Computed values

GGA-PBEsol run on rock-salt TiN (space group Fm-3m) finished: V/N = 9 Å³/atom [lab value: volume 9.49 Å³/atom (diffraction)]
HSE06@PBE run on Zr₂LaNaO₆ (space group Pmma), Pmma ordering, 67% unlike pairs finished: calculated band-gap energy = 5.5 eV
GGA-PBE run on K2Li3GaO4 (space group P21/c), -0.8% biaxial strain in the (001) plane finished: unit-cell edge length a = 5.548 Å, cell parameter along the b axis = 8.837 Å, c = 11.08 Å, mass density = 3.049 g/cm3, mean distance to the closest neighbouring atom = 2.075 Å, minimum first-shell distance around K = 2.733 Å
GGA-PBEsol run on ordered Mg₀.₅Zn₀.₅O (space group C2), +1.5% uniaxial strain parallel to [010] finished: distance from Mg to its farthest first-shell neighbor = 1.977 Å, mean ε_trans = -0.634 %
MACE-MPA-0 (machine-learned potential) run on Ga₄ScYN₆ (space group Cm), under biaxial strain of -1.2% in the (001) plane finished: V/N = 13 Å³/atom
GGA-PBE run on wurtzite CdS (space group P63mc), +0.75% biaxial strain in the (0001) plane finished: E_strained − E_unstrained = 0.816 meV per atom, average in-plane stress (σ_xx + σ_yy)/2 (tensile > 0) = 0.710 GPa
r²SCAN run on cubic perovskite NiLaO₃ finished: mass density = 7.399 g/cm3, mean distance to the closest neighbouring atom = 2.061 Å, unit-cell edge length a = 3.806 Å, avg. NN distance at the Ni site (6 neighbors) = 1.903 Å [lab value: NiLaO3 (rhombohedral, R-3c): density 7.219 g/cm³]
PET-MAD-S 1.6 (machine-learned potential) run on ordered Sc₀.₅In₀.₅N (space group P3m1) finished: V/N = 15 Å³/atom
r²SCAN run on ordered Mg₀.₅Cd₀.₅S₀.₂₅Te₀.₇₅ (space group Pmm2) finished: V/N = 32 Å³/atom
PW91 run on ZnSnO3 (space group R3c), -3.6% biaxial strain in the (0001) plane finished: reciprocal of the direction-averaged inverse hole effective mass = 1.616 m₀
GGA-PBE run on Cr2SiO4 (space group Fddd) finished: unit-cell edge length a = 5.744 Å, cell parameter along the b axis = 9.974 Å, c = 11.07 Å, mass density = 4.108 g/cm3, mean distance to the closest neighbouring atom = 1.746 Å, minimum first-shell distance around Si = 1.648 Å [lab value: a = 5.701, b = 9.585, c = 11.165 Å (diffraction, on the paper's own axes)]
SevenNet-0 (machine-learned potential) run on pyrochlore Bi2Sn2O7 (space group Fd-3m), at 1.5 GPa finished: V/N = 14 Å³/atom